When rhombohedral Ag5Sn (R32, no. 155) is calculated with HSE06 hybrid DFT, the electronic DOS in a window of about ±0.4 eV centered on the Fermi energy is 0.247 states/eV per atom.

When the (11-20) rhombohedral BaSrMgPd surface (R3m, no. 160) (6.9-Å-thick slab) is calculated with r2SCAN meta-GGA, the mean distance to the closest neighbouring atom is 2.919 Å, the separation of the film's two opposite outermost atomic planes is 5.167 Å and the min. internuclear distance is 2.515 Å.

We ran DFT-LDA on trigonal Na3InCl6 (P-31c, no. 163) and found that its calculated widest band gap in the vicinity of the Fermi level is 3.642 eV and its calculated ε(lowest unoccupied) − ε(highest occupied) is 3.642 eV.

We ran r2SCAN+SOC on a Vac_Mo (q = 0) center (site 3 of 4) in tetragonal TaMo7 (P4/mmm, no. 123) (32-site supercell, μ_Ta at the Ta-rich limit) (remark: doubtful: it includes the strain energy of another functional's geometry) and found that its defect formation enthalpy ΔH_f is 3.62 eV.

We ran r2SCAN meta-GGA on the (10-10) hexagonal Mg3Y3PtPd2 surface (P-62m, no. 189) (19.0-Å-thick slab) and found that its electronic DOS in a window of about ±0.2 eV centered on the Fermi energy is 0.743 states/eV per atom.

When an In_Nb center in a sheet of niobium oxide dibromide (1/8 substitution) is calculated with DFT-LDA, the ionization potential is 5.49 eV.

When a two-dimensional structure of orthorhombic tantalum diselenide (Cmce, no. 64) (N = 3 layers) is calculated with r2SCAN+D3(BJ), the work function Φ is 5.58 eV. In the lab, TaSe2 (P63/mmc) shows a work function of 5.5 eV (film, 4 layers, in-situ ultraviolet photoemission).

When the (001) surface of ReAl12 (Im-3) (11.2 Å film) is calculated with HSE12s, the calculated band gap is 0.00 eV.